Computed values

## K6Tl3Hg10VS20 [C2]
r2SCAN+rVV10 results
volume: 26.8 Å³ per atom

## Co$_2$Ni$_3$Zn$_2$Ga$_2$Ge$_2$ [Immm]
DFT-r2SCAN results
volume: 12.7 Å³ per atom

## V$_5$Ru [Cmmm]
DFT-r2SCAN results
volume: 13.2 Å³ per atom

## Mg$_{14}$SnTe$_{16}$ [Imm2]
r2SCAN+rVV10 results
volume: 33.8 Å³ per atom

## Co3NiAs8 [Cm]
DFT-r2SCAN results
volume: 15.6 Å³ per atom

## Ti$_7$V$_2$Os$_8$Si$_2$ [I4/mmm]
DFT-r2SCAN results
volume: 14.2 Å³ per atom

## Sr$_4$Fe$_4$O$_{11}$ [Cmmm]
r2SCAN+U results
volume: 12.2 Å³ per atom
experiment: volume 12.17 Å³/atom (diffraction)

## Ag$_2$BiIF$_4$ [P4/mmm]
DFT-HSE06 results
volume: 17.7 Å³ per atom